Computed values

| Formula | Space group | Case | Theory | Volume per atom [Å³ per atom] | experimental value |
|---|---|---|---|---|---|
| cubic perovskite KTaO3 | - | [111] axis strained uniaxially by -3% | PET-OMat-S (machine-learned potential) | 12.9 | unstrained KTaO3 (Pm-3m): volume = 12.69 Å³/atom (298 K, diffraction) |
| BaCaHf2O6 | No. 123 | - | PBEsol | 13.9 | - |